Simulation summary

Within r2SCAN, CdPd3Mg4 (space group R-3m) is found to have a cell volume per atom of 17 Å³/atom.
PbTlBr3 (space group Pnma) was studied in PET-MAD-S 1.6 (machine-learned potential), where its cell volume per atom equals 34 Å³/atom.
Co2Hf3Si4 (space group C2/m) was studied in PET-OMat-S (machine-learned potential), where its cell volume per atom equals 15 Å³/atom.
Within r²SCAN+D3(BJ), InBiTe3 (space group R3m) is found to have a cell volume per atom of 33 Å³/atom.
Within r2SCAN, SiO2 (space group P212121) (-1% biaxial strain in the (010) plane) is found to have a cell volume per atom of 14 Å³/atom. In experiments on unstrained SiO2 (P3121), the volume is 12.62 Å³/atom (diffraction).
Within r2SCAN, ZrHgCu2S2Te2 (space group C2) (-0.75% uniaxial deformation along [001]) is found to have a cell volume per atom of 25 Å³/atom.
Ru3MnHf2 (space group R-3m) was studied in r2SCAN, where its cell volume per atom equals 16 Å³/atom.
CoNbSi (space group Imma) was studied in r2SCAN, where its cell volume per atom equals 13 Å³/atom.